Computed values

Calculations on a (100)-oriented surface of LaPdSb<sub>2</sub> (#129) (outermost layer LaPdSb<sub>2</sub>, subsurface LaPdSb<sub>2</sub>) with r²SCAN+rVV10 yield a work function of 3.8 eV.
With r2SCAN meta-GGA, we obtain for a (100)-oriented surface of AuGeP (#5) (outermost layer P, subsurface Ge) a surface energy of 0.8 J/m2.
With r²SCAN+U, we obtain for the (100) surface of BaMo(BO3)2 (P-1) (ending in half a plane of O over B, O, half a plane of O and BaMo) an outer atoms move out from slab middle (O) of -1.88 Å.
Calculations on a neutral sulfur-site vacancy in ordered ZnSe<sub>0.25</sub>S<sub>0.75</sub> (#215) (S-rich growth conditions) with r2SCAN meta-GGA yield a unrelaxed formation energy of 4.58 eV and a change of net moment of 0.0 μB.
Calculations on the (110) surface of NaY(PO4)F (C2/m) (ending in F over O, from the bulk band edges) with HSE06 hybrid DFT yield an ionization potential of 7.9 eV.
With r²SCAN+rVV10 with HSE06 band edges, we obtain for fluorine incorporated on the sulfur sublattice in molybdenum sulfide selenide (#164) a zero phonon line (electron capture at charge +1) of 0.69 eV, a relaxation energy (electron capture at charge +1) of 0.22 eV, a mean phonon energy (electron capture at charge +1) of 20 meV, a lower bound on the Huang Rhys factor (electron capture at charge +1) of 10.9, a classical barrier to nonradiative capture (electron capture at charge +1) of 0.24 eV and an emission peak if radiative (electron capture at charge +1) of 0.46 eV.
With r2SCAN meta-GGA, we obtain for a (105)-oriented surface of Ba<sub>4</sub>Hf<sub>3</sub>O<sub>10</sub> (#139) (outermost layer a half layer of Ba<sub>2</sub>O, subsurface O) a surface energy of 1.5 J/m2.
Calculations on a (001)-oriented surface of ZnNiP<sub>4</sub>O<sub>12</sub> (#15) (outermost layer O, subsurface O and O, from the bulk band edges) with r²SCAN+U yield an ionization potential of 9.4 eV.
Calculations on interstitial H in Ga7BN8 (Cm) (in the growth that favours it most) with r²SCAN with HSE06 band edges yield a formation energy with Fermi level at valence band top (charge +1) of -0.74 eV and a formation energy with Fermi level at valence band top (charge -1) of 4.51 eV.
With r²SCAN+rVV10, we obtain for PtTeSe<sub>4</sub> (#12) a volume of 25 Å³/atom.
Calculations on Mg on In's site in In3AlN4 (Cm) (site 2a at 0 0 0) with HSE06 hybrid DFT (remark: further charges may be stable) yield a transition level above valence band (0/-1) of 0.17 eV and a transition level below conduction band (0/-1) of 1.24 eV.
Calculations on iron incorporated on the aluminum sublattice in Sr<sub>3</sub>AlP<sub>3</sub> (#64) with r²SCAN+rVV10 with HSE06 band edges yield a transition level above valence band (+2/+1) of 0.00 eV, a transition level below conduction band (+2/+1) of 1.79 eV, a transition level above valence band (+1/0) of 0.36 eV, a transition level below conduction band (+1/0) of 1.44 eV, a transition level above valence band (0/-1) of 1.42 eV and a transition level below conduction band (0/-1) of 0.38 eV.
Calculations on lanthanum incorporated on the strontium sublattice in SrAu<sub>2</sub>S<sub>2</sub> (#141) (optimal growth conditions for forming the defect) with r²SCAN+rVV10 with HSE06 band edges (remark: further charges may be stable) yield a formation energy with Fermi level in mid gap of 1.03 eV.
With r2SCAN meta-GGA, we obtain for a (11-20)-oriented surface of rhombohedral barium titanate (outermost layer a half layer of O, subsurface BaTiO) an outer atoms move out from slab middle (O) of -0.24 Å.
Calculations on a (101)-oriented surface of SmCrS<sub>3</sub> (#62) (outermost layer S, subsurface Sm) with r2SCAN meta-GGA (remark: 4f moments left out) yield a moment within spheres of topmost atoms (Cr) of 2.75 μB.
With r2SCAN meta-GGA, we obtain for a (010)-oriented surface of Sr<sub>2</sub>La<sub>2</sub>MgRuO<sub>8</sub> (#2) (outermost layer a half layer of O, subsurface SrLa, O, O, MgRuO<sub>2</sub>, O, O, SrLa, 2 O, SrLa, O, O, MgRuO<sub>2</sub>, O, O, SrLa, 2 O and SrLa) a surface energy of 1.2 J/m2.
Calculations on an interstitial hydrogen atom in BaRh<sub>2</sub>Si<sub>9</sub> (#15) (optimal growth conditions for forming the defect) with r²SCAN with HSE06 band edges yield a formation energy with Fermi level at valence band top (charge +1) of 0.90 eV and a formation energy with Fermi level at valence band top (charge 0) of 1.24 eV.
With r²SCAN+rVV10, we obtain for the (100) surface of Sb2Se3 (P21/m) (ending in Se over SbSe, from the bulk band edges) an ionization potential of 4.9 eV. Measurements on Sb2Se3 (orthorhombic, Pbnm setting, Pnma) find an ionisation energy of 5.13 eV ((100) face, XPS valence band edge and secondary electron cut-off).
With PBE0, we obtain for the niobium–calcium complex (Nb<sub>Hf</sub>–Ca<sub>Hf</sub>) in monoclinic hafnium oxide a transition level above valence band (-1/-2) of 4.66 eV and a transition level above valence band (-2/-3) of 5.44 eV.
Calculations on the (100) surface of MnSc2S4 (Fd-3m) (ending in half a plane of Mn over Sc2S4, from the bulk band edges) with r2SCAN meta-GGA yield an electron affinity of 4.2 eV.
With r2SCAN meta-GGA, we obtain for a dilute Sc solute in Ti5MoN6 (C2/m) (remark: it replaces Mo; with a chemical potential of 0.0 eV for the replaced atom) a heat of solution from its element of -3.55 eV.
Calculations on a (010)-oriented surface of TlFe<sub>2</sub>Se<sub>2</sub> (#63) (outermost layer Tl, subsurface Se, from the bulk band edges) with HSE06 hybrid DFT yield an electron affinity of 2.6 eV.
With r2SCAN meta-GGA, we obtain for a (100)-oriented surface of Sc<sub>4</sub>O<sub>4</sub>S<sub>3</sub> (#38) (outermost layer a half layer of ScOS, subsurface ScO, from the bulk band edges) an ionization potential of 5.2 eV.
With r2SCAN meta-GGA, we obtain for a (001)-oriented surface of Ta<sub>3</sub>W (#71) (outermost layer TaW, subsurface Ta) a work function of 4.8 eV.